r²SCAN gives a 2D form of HfSnSSe3 an average distance from each atom to its closest neighbor of 2.618 Å, a separation of the outermost nuclei along the surface normal of 3.135 Å, a cell length a of 3.748 Å, a b-axis length of 6.629 Å and a ⟨d_NN⟩ (Hf site, 6-fold coordination) of 2.648 Å.
GGA-PBEsol predicts that Pb4N2HCl (space group #166) has a volume per atom of 19 Å³ per atom.
r²SCAN gives V3Mo2 (space group R-3m) (+1.5% uniaxial strain along [11-20]) a volume per atom of 14 Å³ per atom.
GGA-PBEsol predicts that Y3Sc3Al2N8 (space group #160) (remark: without LO-TO splitting) has a highest phonon wavenumber at q = 0 (without LO–TO splitting) of 662 cm-1.
r²SCAN predicts that antifluorite dimagnesium carbide has a conduction-band effective mass of 0.27 m_0.
LDA predicts that 1T-vanadium disulfide (space group #164) (-1.5% biaxial strain in (10-10), no Poisson relaxation) has a density of states N(E) averaged over approximately E_F ± 0.2 eV of 0.700 states/eV per atom and a mean magnitude of the group velocity on the Fermi surface of 3.314 10⁵ m/s.
GGA-PBEsol gives FeIr4In3 (space group #123) (biaxially strained by +2.4% in the (001) plane) a net spin moment of 0.5 μ_B/atom.
HSE predicts that In7GaSb5As3 (space group #156) (under 4 GPa pressure) has a calculated energy gap of 0.0 eV.
GGA-PBEsol predicts that Ga2AlAs2P (space group Imm2) has a frequency of the lowest Γ-point optical mode (negative values denote imaginary frequencies) of 77.93 cm-1.
r²SCAN+rVV10 predicts that C9H5N (space group P-1) (+1.5% biaxial strain in the (010) plane) (remark: doubtful: the cell may not be fully relaxed) has a calculated energy gap of 3.1 eV.
GAM gives ordered Ba0.5Sr0.5Cl2 (space group #123) (remark: doubtful) a hole conductivity effective mass (directional harmonic mean) of 1.280 m_0.
r²SCAN+D3(BJ) gives HgSbAs (space group #160) a volume per atom of 29 Å³ per atom.
Measurements on C26H16O2 (P21/c) find a volume of 10.26 Å³/atom (296 K, diffraction). r²SCAN+D3(BJ) gives C26H16O2 (space group #14) a volume per atom of 10 Å³ per atom.
As measured, USbTe (P4/nmm) has a saturation moment per atom of 0.6433 μB (2 K, vibrating-sample magnetometry). r²SCAN gives USbTe (space group I4/mmm) a net spin moment of 0.9 μ_B/atom.
GFN1-xTB (tight binding) predicts that NbWZr2S8 (space group P3m1) (at 1 GPa) has a density of states N(E) averaged over approximately E_F ± 0.4 eV of 0.451 states/eV per atom.
GGA-PBEsol gives CrMn2 (space group #227) (lattice fixed to that of WMn2) a net spin moment of 0.0 μ_B/atom.
WC predicts that fluorite-type nickel disilicide (+1.5% biaxial strain in (001), no Poisson relaxation) (remark: without LO-TO splitting) has a highest phonon wavenumber at q = 0 (without LO–TO splitting) of 325 cm-1.
GGA-PBEsol gives ordered Mg0.25Zn0.75O (space group #8) an E_form of -1.8 eV/atom.
r²SCAN predicts that Ti8Ni (space group #139) (under 12 GPa pressure) has a volume per atom of 15 Å³ per atom.
r²SCAN predicts that ScCu4As2 (space group #136) has a density of states N(E) averaged over approximately E_F ± 0.4 eV of 0.292 states/eV per atom.
GGA-PBEsol predicts that Zn2BiI (space group P4/mmm) has a volumetric mass density of 7.778 g/cc, an average distance from each atom to its closest neighbor of 2.912 Å, a cell length a of 4.136 Å, a unit-cell parameter c of 5.823 Å and a ⟨d_NN⟩ (Zn site, 6-fold coordination) of 2.920 Å.
Measurements on unstrained MgGeO3 (R-3) find a volume of 9.67 Å³/atom (diffraction). r²SCAN predicts that ilmenite-type magnesium metagermanate (-0.5% uniaxial strain parallel to [1-100]) has a volume per atom of 10 Å³ per atom.
PET-MAD-S 1.6+D3(BJ) (machine-learned potential) predicts that C4H8N2O2Se (space group #2) has a volume per atom of 10 Å³ per atom.
HSE predicts that CaRuO4 (space group #141) (biaxially strained by -3% in the (001) plane) has a calculated minimum direct band gap of 2.510 eV and a maximum spin magnetic moment on a single atom of 0.787 Bohr magnetons.
In the lab, Mg2Cu (Fddd) shows a volume of 18.22 Å³/atom (diffraction). CHGNet 0.3.0 (machine-learned potential) gives Mg2Cu (space group #225) a volume per atom of 20 Å³ per atom.
r²SCAN gives CaPb2Te3 (space group #71) an E_form of -1.0 eV/atom.
PET-OMAD-S (machine-learned potential) gives Hf3TiRh4Si4 (space group #8) an E_form of -1.1 eV/atom.
PBEsol+DMFT predicts that VPdN2 (space group #122) (lattice fixed to that of MnPdN2) has a maximum long-time d-shell magnetic moment in the paramagnetic phase of 0.141 Bohr magnetons, a largest instantaneous d-electron local moment of 1.563 Bohr magnetons and an effective mass enhancement of 1.191.
LDA gives Li3Sc3Pd2PtSi3 (space group #44) (remark: doubtful: it includes the strain energy of another functional's geometry) an E_form of -0.9 eV/atom.
GGA-PBEsol predicts that CaCuCl6 (space group R-3) has an E_form of -0.9 eV/atom.
r²SCAN+D3(BJ) predicts that CaPt2ZnGa (space group #129) has a volume per atom of 18 Å³ per atom.
LDA predicts that Ni3GeSi2 (space group Pmm2) has a density of states N(E) averaged over approximately E_F ± 0.4 eV of 0.302 states/eV per atom.